DFT results

cubic Ho-Bi compound HoBi in Fm-3m, #225 by DFT-PBE -> enthalpy of formation -0.86 eV atom⁻¹; vs measured: formation enthalpy = -224 kJ/mol, or -1.161 eV/atom (powder, 298 K, high-temperature direct synthesis calorimetry)
tetragonal Ta-Mn-Ni compound Ta6MnNi2 in I4/mcm, #140 by DFT-r2SCAN -> enthalpy of formation -0.14 eV atom⁻¹
tetragonal calcium iron oxide CaFe2O4 in I41/amd, #141 by DFT-PBE -> enthalpy of formation -1.67 eV atom⁻¹; vs measured: CaFe2O4 (Pnma): formation enthalpy = -363.47 kcal/mol, or -2.2517 eV/atom (single crystal, 298 K)
orthorhombic Sc3B5C in Amm2, #38 by DFT-r2SCAN -> enthalpy of formation -0.84 eV atom⁻¹
monoclinic silver calcium fluoride AgCaF5 in P21, #4, no spin by DFT-r2SCAN -> enthalpy of formation -2.48 eV atom⁻¹
hexagonal Li2CO3 in P63/mcm, #193 by PBE0 -> enthalpy of formation -1.91 eV atom⁻¹; vs measured: Li2CO3 (C2/c): formation enthalpy = -1215.9 kJ/mol (298 K)
hexagonal potassium silver sulfide KAgS in P63/mmc, #194 by HSEsol -> enthalpy of formation -0.75 eV atom⁻¹
CsSbB2O6 in Cc by r²SCAN+rVV10 -> enthalpy of formation -2.24 eV atom⁻¹
monoclinic potassium manganese chromium sulfide KMnCrS4 in P21/m, #11 by DFT-PBE -> enthalpy of formation -0.86 eV atom⁻¹
orthoferrite YFeO3 by DFT-PBE -> enthalpy of formation -2.42 eV atom⁻¹
rhombohedral sodium copper titanium telluride NaCu2Ti2Te4 in R3m, #160 by DFT-r2SCAN -> enthalpy of formation -0.54 eV atom⁻¹
hexagonal Tb-Au-In compound TbAuIn in P63mc, #186 by DFT-r2SCAN -> enthalpy of formation -0.80 eV atom⁻¹
rhombohedral rubidium sodium cadmium oxide Rb4Na6Cd2O7 in R-3, #148 by DFT-r2SCAN -> enthalpy of formation -1.17 eV atom⁻¹
orthorhombic protactinium ruthenium osmium boride Pa2Ru3Os2B4 in Fmmm, #69 by DFT-r2SCAN -> enthalpy of formation -0.52 eV atom⁻¹
tetragonal K-Gd-Pd compound KGdPd6 in P4/mmm, #123 by DFT-r2SCAN -> enthalpy of formation -0.29 eV atom⁻¹
orthorhombic zinc chromium sulfide ZnCrS2 in I212121, #24 by r²SCAN+rVV10 -> enthalpy of formation -0.78 eV atom⁻¹